Computed values

SrMgGe [Pnma] was studied in r2SCAN (remark: without LO-TO splitting), where its highest optical phonon frequency at Γ equals 252 cm-1.
Within r2SCAN, CuPdRhTi [Pmmm] (remark: without LO-TO splitting) is found to have a highest optical phonon frequency at Γ of 237 cm-1.
Within MS1, magnesium gallium selenide [I-4] is found to have a hole eff. mass (directional harmonic avg.) of 0.912 mₑ.
ordered Sn0.25Ge0.75S2 [P1] was studied in PET-MAD-S 1.6 (machine-learned potential), where its atomic volume equals 26.3 Å³/atom.
Within r2SCAN, Al2RhPt [Fm-3m] is found to have an atomic volume of 13.8 Å³/atom.
Within PBEsol, Mn3PtP [P-4m2] is found to have a density of electronic states g(E) within roughly 0.4 eV on either side of the Fermi level of 0.797 states/eV per atom and a highest zone-center phonon frequency of the computed cell of 480.8 cm-1.
Within HISS, Sr4AsBiO [I4mm] (on the lattice of Sr4PBiO) is found to have a theoretical energy gap of 1.92 eV.
moganite (silicon dioxide) [C2/c] (-1.5% biaxial strain in the (100) plane) was studied in non-SCC DFTB (tight binding), where its atomic volume equals 12.2 Å³/atom. Experiment gives unstrained SiO2 (C2/c) a volume of 12.67 Å³/atom (298 K, diffraction).
Within PBEsol, PdTa3 [Pm-3n] is found to have a lowest zone-center optical phonon frequency (negative if imaginary) of 83.18 cm-1, an electron-phonon coupling strength λ of 1.159 and an electronic MFP λ_e (T = 300 K) of 1.678 nm.
Within r2SCAN, In3Nb2HfTi6 [Cmmm] (-1.2% biaxial strain in the (001) plane) (remark: without LO-TO splitting) is found to have a highest optical phonon frequency at Γ of 249 cm-1.
SnSrS2 [P2_1/m] was studied in PBEsol, where its unit-cell edge length a equals 4.202 Å, its cell length b equals 4.143 Å, its lattice parameter c equals 11.77 Å, its density equals 4.384 g/cm³, its average nearest-neighbor distance equals 2.830 Å and its angle β between the conventional lattice vectors a and c equals 90.61 deg.
Within HSE06, SnGaYMg [Pmmm] (remark: doubtful: it includes the strain energy of another functional's geometry) is found to have a formation enthalpy of -0.54 eV/atom.
PdSe5 [P2/m] was studied in PBEsol, where its formation enthalpy equals -0.16 eV/atom.
HfSi2O6 [Cm] was studied in TPSSh, where its theoretical energy gap equals 3.89 eV.
Within LDA, Cd2GeSe4 [I-42m] (+2.4% biaxial strain in the (001) plane) is found to have a ΔE vs. the undeformed cell of 2.284 meV/atom and a ⟨σ_∥⟩ (tension positive) of 0.619 GPa.
Within LDA, Mg3Hf4Zr2 [P-1] (remark: doubtful: it includes the strain energy of another functional's geometry) is found to have an energy of mixing ΔE_mix (reference states: MgZr2 and MgHf2, both in space group R-3m) of 3.022 meV/atom.